{"compound": "La2Ir4GeAs3", "space_group": "No. 115", "system": "Ge-site Sn, substituted fraction x = 1/4", "method": "optB88-vdW", "remark": "doubtful: it includes the strain energy of another functional's geometry", "substitution energy [eV]": 0.83}
{"compound": "rock-salt NbC", "space_group": "Fm-3m", "system": "Rh substituting for Nb, 1 in 27", "method": "mBEEF", "D(E) averaged from about 0.4 eV below to about 0.4 eV above EF [states/eV per atom]": 0.384}
{"compound": "Fe4Co3NiB4", "space_group": "No. 38", "system": "Fe-site Mo (site 2 of 3), substituted fraction x = 1/12", "method": "r²SCAN", "D(E) averaged from about 0.4 eV below to about 0.4 eV above EF [states/eV per atom]": 0.572, "spin polarization near EF [%]": -45.76, "total spin moment per cell [μB]": 39.17, "largest atomic spin magnetic moment [μB]": 2.612}
{"compound": "NbMoS4", "space_group": "Pmmn", "system": "sheet, 1 layer", "method": "LDA", "work function Φ [eV]": 6.27}
{"compound": "Ti3MoRuCo", "space_group": "No. 99", "system": "neutral vacancy on the Ti sublattice (next to 4 Co, 4 Ru and 6 Ti), 24-site supercell, all Δμ = 0 relative to the elemental phases", "method": "HSE06", "remark": "doubtful: it includes the strain energy of another functional's geometry", "defect formation energy [eV]": 2.01}
{"compound": "Hf2WPt", "space_group": "No. 65", "method": "HSE06", "computed band-gap energy [eV]": 0.00}
{"compound": "MnCoGe", "space_group": "No. 194", "method": "PBEsol", "total spin moment per cell [μB]": 34.29, "largest atomic spin magnetic moment [μB]": 2.496, "measured": "ordered moment 2.4 μB (hexagonal Ni2In-type, for Mn, NMR)"}
{"compound": "Nb14WPt", "space_group": "No. 65", "system": "neutral C interstitial, 32-site supercell, all Δμ = 0 relative to the elemental phases", "method": "HSE06", "remark": "doubtful: it includes the strain energy of another functional's geometry", "defect formation energy [eV]": -0.93}
{"compound": "Hf3Zr3CN5", "space_group": "No. 25", "method": "PBEsol", "D(E) averaged from about 0.4 eV below to about 0.4 eV above EF [states/eV per atom]": 0.271}
{"compound": "ilmenite NiTiO3", "space_group": "No. 148", "system": "Ti-site Ir, substituted fraction x = 1/8", "method": "DD-r2SCANH", "remark": "not the ground state", "total spin moment per cell [μB]": 15, "largest atomic spin magnetic moment [μB]": 1.692}
{"compound": "Ti6Rh7Al16", "space_group": "No. 225", "system": "Ti-site Zr, substituted fraction x = 1/6", "method": "HSE06", "remark": "doubtful: it includes the strain energy of another functional's geometry", "substitution energy [eV]": -0.51}
{"compound": "Ti2VSi3", "space_group": "No. 38", "method": "PET-OMat-S (machine-learned potential)", "remark": "without LO-TO splitting", "highest optical phonon frequency at Γ [1/cm]": 392}
{"compound": "Y2Ge2Bi", "space_group": "No. 127", "method": "HSE06", "D(E) averaged from about 0.4 eV below to about 0.4 eV above EF [states/eV per atom]": 0.428}
{"compound": "Sr4MgZnSb4", "space_group": "No. 8", "method": "M06-SX", "computed band-gap energy [eV]": 1.20}
{"compound": "Pt2B", "space_group": "No. 194", "system": "(10-11) surface, 4.9 Å thick film", "method": "PBEsol", "remark": "doubtful", "D(E) averaged from about 0.2 eV below to about 0.2 eV above EF [states/eV per atom]": 0.456}
{"compound": "MgCdZr6", "space_group": "Cmmm", "method": "PBEsol", "computed band-gap energy [eV]": 0.00}